Computed values

formula, space group, system, method, remark, result, experimental value
PtS₂Se₂W, C2/m, -, r2SCAN+rVV10, -, heat of formation -0.34 eV/atom, -
CNbTa, P3m1, -, r2SCAN meta-GGA, -, N(E) within ~0.2 eV of EF 0.244 states/eV per atom; avg. Fermi velocity vF 4.099 10⁵ m/s, -
Pd, -, -, DFT (PBEsol), doubtful, Poisson's ratio νH in the Hill approximation 0.379; isotropic aggregate VP 4.785 km/s, "Poisson's ratio = 0.39 (polycrystal, 295 K), longitudinal speed of sound = 4540 m/s (fcc, 293 K)"
B2 InPd, -, -2% [110] uniaxial strain, DFT (PBEsol), -, N(E) within ~0.2 eV of EF 0.344 states/eV per atom; avg. Fermi velocity vF 10.50 10⁵ m/s; strain energy per atom 2.715 meV per atom; uniaxial stress (tension positive) -2.037 GPa, -